DFT results

## orthorhombic LaEuPd2 intermetallic in Amm2
r2SCAN results
mean atomic volume: 25.2 Å^3/atom

## KCoC4O4 in C2/c
r2SCAN results
mean atomic volume: 17.5 Å^3/atom
lab value: volume 17.84 Å³/atom (diffraction)

## orthorhombic V12RhAl3 intermetallic in Pmmm
r2SCAN results
mean atomic volume: 13.6 Å^3/atom

## trigonal V10Si6P in P-31m
r2SCAN results
mean atomic volume: 12.9 Å^3/atom

## tetragonal BaCa2RhIn intermetallic in P4/mmm
r2SCAN results
mean atomic volume: 32.1 Å^3/atom

## trigonal PrGaTeO6 in P-31c
r2SCAN results
mean atomic volume: 13.2 Å^3/atom

## CsTl2GaF6 in R-3m
r2SCAN results
mean atomic volume: 20.9 Å^3/atom

## monoclinic K2SrPbO4 (potassium strontium lead oxide) in P2/m
r2SCAN results
mean atomic volume: 16.9 Å^3/atom

## monoclinic KCeAlS4 (potassium cerium aluminum sulfide) in P21/m
r2SCAN+rVV10 results
mean atomic volume: 24.8 Å^3/atom

## tetragonal SrIrGe3 (strontium iridium germanide) in I4mm
r2SCAN results
mean atomic volume: 20.3 Å^3/atom

## triclinic NaPb2AlF8 (sodium lead aluminum fluoride) in P-1
r2SCAN results
mean atomic volume: 15.4 Å^3/atom

## Bi2GeSe4 in R-3m
r2SCAN+rVV10 results
mean atomic volume: 27.0 Å^3/atom

## orthorhombic MgRu5Ga6 intermetallic in Immm
r2SCAN results
mean atomic volume: 13.9 Å^3/atom

## LaSiF7 in P21/m
r2SCAN results
mean atomic volume: 13.4 Å^3/atom

## Pb2MgTeO8 in Cmmm
r2SCAN results
mean atomic volume: 12.6 Å^3/atom

## rhombohedral ordered Cs0.5K0.5GaH4 in R-3
r2SCAN results
mean atomic volume: 18.4 Å^3/atom